Calculated properties

With r2SCAN meta-GGA, we obtain for TcIr3 (space group P63/mmc) a volumetric mass density of 19.81 g cm⁻³, a signed distance to the hull of all other phases (positive above) of 24 meV per atom, an E_coh of 7.08 eV/atom and a Fermi-level density of states of 0.90 per eV per atom.
Calculations on Al2TeS2 (space group I41md) with r2SCAN meta-GGA yield a bulk modulus B_0 of 31 GPa.
With r2SCAN meta-GGA, we obtain for FeIr4 (space group I4/m) an atomic volume of 14 Å³/atom.
With HSE06 hybrid DFT, we obtain for LiNiO₄Sb (space group Imma) a calculated lowest direct bandgap of 3.30 eV, a volumetric mass density of 5.34 g cm⁻³ and a signed distance to the hull of all other phases (positive above) of -8 meV per atom.
Calculations on Li2NiTiO4 (space group P2/m) with r2SCAN+U yield a net magnetization of 0.0 μB per atom.
As measured, Cu3Au (fcc, Fm-3m) has a Young's modulus of 114.74 GPa (polycrystal). With r2SCAN meta-GGA, we obtain for L12 Cu3Au (space group Pm-3m) a shear modulus μ of 53 GPa and an elastic modulus of 142 GPa.
With r2SCAN+rVV10, we obtain for Ba₃O₈Ti₃ (space group Cmcm) a shear modulus μ of 67 GPa and an elastic modulus of 172 GPa.
Calculations on the AlAu₂Ti(110) surface (space group Fm-3m) with r2SCAN+rVV10 yield a surface formation energy of 1.6 J m⁻².
Calculations on In₇O₃₂ReV₈ (space group C2/m) with r2SCAN meta-GGA yield a volumetric mass density of 4.91 g cm⁻³, a signed distance to the hull of all other phases (positive above) of 34 meV per atom and an E_coh of 5.41 eV/atom.
When Cl9Cs3In2 (R-3c) is measured, the volume is 30.47 Å³/atom (diffraction). Calculations on Cl₉Cs₃In₂ (space group R-3c) with HSE06 hybrid DFT yield an atomic volume of 33 Å³/atom.
Calculations on AsCo₂Te₂ (space group P6₃/mmc) with DFT (PBEsol) yield a volumetric mass density of 8.15 g cm⁻³, a signed distance to the hull of all other phases (positive above) of 29 meV per atom and a Fermi-level density of states of 0.48 per eV per atom.
With r2SCAN meta-GGA, we obtain for GeRh₅Si₂ (space group P2/m) a calculated energy band gap of 0.0 eV.
Calculations on As₄BeSn₂Zn (space group I-4) with r2SCAN+rVV10 yield a volumetric mass density of 5.42 g cm⁻³, a signed distance to the hull of all other phases (positive above) of 5 meV per atom and an E_coh of 3.34 eV/atom.
With r2SCAN meta-GGA, we obtain for CoFe₁₄Ga (space group Cmmm) a volumetric mass density of 8.02 g cm⁻³, a signed distance to the hull of all other phases (positive above) of 6 meV per atom, an E_coh of 4.62 eV/atom and a Fermi-level density of states of 0.45 per eV per atom.
With HSE06 hybrid DFT, we obtain for Bi₄IrRh₃S₄ (space group R3) a calculated energy band gap of 0.8 eV.
Calculations on a neutral O monovacancy in Ga₄In₂O₉ (space group P-3c1) with r2SCAN meta-GGA yield a change in total cell magnetization due to one vacancy of 0.00 μ_B.
With r2SCAN meta-GGA, we obtain for HoFeSi3 (space group Cmmm) a heat of formation of -0.5 eV/atom.
With r2SCAN meta-GGA, we obtain for Bi₃Nb₁₂O₃₆W (space group P1) a volumetric mass density of 6.18 g cm⁻³, a signed distance to the hull of all other phases (positive above) of 77 meV per atom and an E_coh of 6.32 eV/atom.
With r2SCAN+rVV10, we obtain for Bi₃O₃S (space group R-3) a volumetric mass density of 8.61 g cm⁻³, a signed distance to the hull of all other phases (positive above) of 136 meV per atom, an E_coh of 3.73 eV/atom and a Fermi-level density of states of 0.26 per eV per atom.
With r2SCAN meta-GGA, we obtain for AgAsO3 (space group R-3) a bulk modulus B_0 of 128 GPa.
Calculations on Li4Ni3V2Sb3O16 (space group Cm) with r2SCAN+U yield a shear modulus μ of 61 GPa and an elastic modulus of 157 GPa.
Calculations on Cr₅O₁₄Sr₅ (space group R-3m) with r2SCAN+rVV10 yield a heat of formation of -2.8 eV/atom.
With r2SCAN meta-GGA, we obtain for CCa₃Te (space group Pm-3m) a net magnetization of 0.0 μB per atom.
Calculations on Ag₃AuO₂ (space group R-3m) with r2SCAN meta-GGA yield a volumetric mass density of 8.61 g cm⁻³, a signed distance to the hull of all other phases (positive above) of 16 meV per atom and an E_coh of 3.08 eV/atom.